{"compound": "ordered Ca2NBr0.5I0.5", "space_group": "R-3m, no. 166", "system": "(11-20)-oriented surface, 9.3 Å thick film", "method": "rev-vdW-DF2", "computed band gap [eV]": 1.0}
{"compound": "CaPdZnGa", "space_group": "R3m, no. 160", "system": "(11-20)-oriented surface, 6.5 Å thick film", "method": "r2SCAN", "surface energy [J/m2]": 1.0}
{"compound": "CaAu2Ge2", "space_group": "I4/mmm, no. 139", "method": "r2SCAN+SOC", "density of states within about 0.4 eV of the Fermi level [states/eV per atom]": 0.301}
{"compound": "SnSi11", "space_group": "C222", "system": "neutral Si vacancy (site 4 of 5), 24-atom cell, Sn-rich", "method": "AM05", "formation energy [eV]": 3.2}
{"compound": "ordered Sr0.5Ca0.5LaIn2", "space_group": "R-3m, no. 166", "method": "r2SCAN", "density of states within about 0.4 eV of the Fermi level [states/eV per atom]": 0.616}
{"compound": "AsP", "system": "Ge substituting for As in a sheet, 25% Ge", "method": "r2SCAN", "height between the outermost atoms [Å]": 1.534, "mean distance from the doped site to its 3 nearest neighbours [Å]": 2.376, "change in area per atom [%]": 3.070}
{"compound": "SrAgSi", "space_group": "P63/mmc, no. 194", "system": "substitutional potassium impurity at the strontium site, site fraction 1/8", "method": "optB88-vdW", "remark": "doubtful: it includes the strain energy of another functional's geometry", "substitution energy [eV]": 1.8}
{"compound": "B3 magnesium selenide", "method": "PET-OMat-S (machine-learned potential)", "bulk modulus [GPa]": 45, "experimental value": "MgSe (Fm-3m): bulk modulus = 62.8 GPa (powder, energy-dispersive X-ray diffraction under pressure)"}
{"compound": "elemental bismuth (Bi)", "space_group": "P63/mmc, no. 194", "system": "neutral bismuth interstitial, 32-atom supercell, elemental reference states", "method": "SG4", "remark": "doubtful: it includes the strain energy of another functional's geometry", "formation energy [eV]": 0.2}
{"compound": "ordered GaAs0.5Sb0.5", "space_group": "Pmn21, no. 31", "method": "HISS", "computed smallest direct gap [eV]": 0.950, "experimental value": "GaAs0.5Sb0.5 (alloy, F-43m): band gap = 0.81 eV"}
{"compound": "CoNi", "space_group": "P-6m2, no. 187", "system": "(11-20)-oriented surface, 3.7 Å thick film", "method": "PBEsol", "work function [eV]": 4.7}
{"compound": "Rb2Si2Se5", "space_group": "C2/c, no. 15", "system": "neutral missing selenium atom (site 6 of 6), 36 atoms per supercell", "method": "B3PW91", "computed widest gap near the Fermi level [eV]": 3.748, "computed gap between filled and empty levels [eV]": 3.748}
{"compound": "CaMgS2", "space_group": "Cmcm, no. 63", "system": "(001)-oriented surface, 13.7 Å thick film", "method": "PBEsol", "electron affinity [eV]": 2.1}
{"compound": "ZrRuAl", "space_group": "P-62m, no. 189", "system": "(10-10)-oriented surface, 14.7 Å thick film", "method": "HSE12s", "computed band gap [eV]": 0.0}
{"compound": "Mg2NiAl3", "space_group": "P63/mmc, no. 194", "system": "substitutional calcium impurity at the magnesium site, 25% Ca doping", "method": "revTPSS", "density of states within about 0.4 eV of the Fermi level [states/eV per atom]": 0.362}
{"compound": "Ta9Nb2", "space_group": "C2/m", "system": "(001) surface, 10.9 Å film", "method": "HSE06", "computed band gap [eV]": 0.0}
{"compound": "Ti4C3Bi", "space_group": "R-3m", "system": "(11-20) surface, 7.9 Å film", "method": "r2SCAN", "work function [eV]": 3.7}
{"compound": "MgVO2", "space_group": "I41/amd, no. 141", "system": "substitutional calcium impurity at the magnesium site, site fraction 1/8", "method": "BLYP", "net spin moment of the cell [μB]": 0.001, "largest spin moment on one atom [μB]": 2.364}
{"compound": "ordered In0.25Al0.75P0.25As0.75", "space_group": "Pmm2, no. 25", "system": "substitutional zinc impurity at the aluminum site (site 3 of 3), site fraction 1/12", "method": "r2SCAN+D3(BJ)-ATM", "substitution energy [eV]": 1.4}
{"compound": "Sc5PBiAs3", "space_group": "Imm2, no. 44", "method": "PBEsol", "formation energy [eV/atom]": -1.3}
{"compound": "CdHg2S3", "space_group": "Cm", "system": "neutral Hg-on-Cd antisite, 30-atom cell, from the pure elements", "method": "PBEsol", "formation energy [eV]": 0.9}
{"compound": "Ta2Nb10Sn3As", "space_group": "Pmmm", "system": "Pb substituting for Sn (next to 10 Nb and 2 Ta), 1 in 6", "method": "r2SCAN+SOC", "density of states within about 0.4 eV of the Fermi level [states/eV per atom]": 0.928}
{"compound": "YPt2Pd3", "space_group": "R-3m, no. 166", "system": "(0001)-oriented surface, 14.0 Å thick film", "method": "PBEsol", "density of states within about 0.2 eV of the Fermi level [states/eV per atom]": 0.887}
{"compound": "ZrNbV4", "space_group": "F-43m", "system": "Sc substituting for Zr, 1 in 4", "method": "r2SCAN", "density of states within about 0.4 eV of the Fermi level [states/eV per atom]": 1.671}
{"compound": "HfTi2SiO8", "space_group": "P2, no. 3", "system": "neutral missing titanium atom (site 2 of 2), 24-atom supercell, elemental reference states", "method": "PBEsol", "formation energy [eV]": 15.0}
{"compound": "CsC2N5", "space_group": "C2/c, no. 15", "system": "(001)-oriented surface, 6.0 Å thick film", "method": "HSE12", "ionization energy [eV]": 7.6}
{"compound": "Hf3Ta2NbC6", "space_group": "P-1, no. 2", "method": "r2SCAN", "density of states within about 0.4 eV of the Fermi level [states/eV per atom]": 0.262}
{"compound": "Ag8In", "space_group": "I4/mmm, no. 139", "method": "r2SCAN+D3(BJ)-ATM", "volume [Å³/atom]": 18}
{"compound": "Tl3ClBr2", "space_group": "Immm, no. 71", "system": "(001)-oriented surface, 13.7 Å thick film", "method": "r2SCAN+rVV10", "computed smallest direct gap [eV]": 2.934}
{"compound": "PtPd6Au2", "space_group": "C2/m, no. 12", "system": "(100)-oriented surface, 4.2 Å thick film", "method": "HSE06", "density of states within about 0.2 eV of the Fermi level [states/eV per atom]": 1.047}
{"compound": "niobium(II) oxide (NbO)", "space_group": "Pm-3m, no. 221", "system": "substitutional lithium impurity at the niobium site, 16.7% Li doping", "method": "PBEsol+DMFT", "largest lasting moment of a d shell in the paramagnet [μB]": 0.121, "largest instantaneous moment of a d shell [μB]": 1.576}
{"compound": "Co2Ga2Ge", "space_group": "P-3m1, no. 164", "system": "(10-10)-oriented surface, 6.8 Å thick film", "method": "r2SCAN", "density of states within about 0.2 eV of the Fermi level [states/eV per atom]": 0.756}